Simulation summary

HSE06 hybrid DFT run on Cd4BeS4Se [R3m] finished: cell volume per atom = 23.9 Å³ per atom
DFT (PBEsol) run on HfGeTe [P4/nmm] finished: cell volume per atom = 20.7 Å³ per atom; vs expt.: volume = 21.22 Å³/atom (diffraction)
r2SCAN meta-GGA run on AuCu4Ag [F-43m] finished: cell volume per atom = 13.5 Å³ per atom
r2SCAN meta-GGA run on K2Li4AsSb [Pmm2] finished: cell volume per atom = 25.4 Å³ per atom
HSE06 hybrid DFT run on Zn3HgSSeTe2 [Cm] finished: cell volume per atom = 26.6 Å³ per atom
HSE06 hybrid DFT run on MgZnTe2 [I-42d] finished: cell volume per atom = 31.3 Å³ per atom
SCAN run on Co2ZrSi2 [Fmmm] finished: cell volume per atom = 13.1 Å³ per atom
HSE06 hybrid DFT run on HfGa2 [Cmcm] finished: cell volume per atom = 18.0 Å³ per atom; vs expt.: HfGa2 (I41/amd): volume = 17.36 Å³/atom (diffraction)
DFT (PBEsol) run on W2MoGeC4 [P3m1], biaxially strained by +0.5% in the (11-20) plane finished: cell volume per atom = 12.5 Å³ per atom
MS1 run on La3PS2 [Immm] finished: cell volume per atom = 26.2 Å³ per atom
r2SCAN meta-GGA run on Be3Hg2ZnTe6 [P3m1] finished: cell volume per atom = 27.7 Å³ per atom
DFT (PBEsol) run on MgBeSn2As4 [I-4] finished: cell volume per atom = 24.6 Å³ per atom